Compound	Space group	System	Method	Remark	Result	measured
Ge2HfN4O2Si	P1, no. 1	-	MACE-MPA-0+D3(BJ) (machine-learned potential)	-	volume 14.4 Å³/atom	-
SrSbSe2F	P4/nmm	-	r²SCAN+D3(BJ)	-	lattice constant a 4.077 Å; lattice constant c 14.30 Å; density 5.397 g/cm³; mean distance to the nearest neighbour 2.587 Å; mean spacing of the layers 14.30 Å	a = 4.193, c = 14.214 Å (powder diffraction)
SiGeO4	P63mc	-	rSCAN	doubtful: it includes the strain energy of another functional's geometry	formation energy -2.32 eV/atom	-
MnP-type CoP	-	Ni substituting for Co, 1/16 substitution	PET-OMat-S (machine-learned potential)	-	substitution energy 0.46 eV	-
SrNi2As2	I4/mmm	(101) surface, 7.7 Å film	PBE	-	mean distance to the nearest neighbour 2.474 Å; distance between the film's outermost nuclei 6.812 Å; shortest distance between two atoms 2.302 Å	-
Ti-Nb-Cu compound TiNbCu2	P4mm, no. 99	-	PBEsol	-	density of states within about 0.2 eV of the Fermi level 0.531 states/eV per atom; mean Fermi velocity 3.579 10⁵ m/s	-
ordered Hg0.5Zn0.5Te	R3m, no. 160	(11-20) slab, 4.4 Å thick layer	PBEsol	-	ionization energy 5.22 eV	-
CSiTi2	Pmn21, no. 31	-	PET-OMat-S (machine-learned potential)	-	lowest optical phonon at the zone centre (negative if imaginary) 169.6 cm⁻¹	-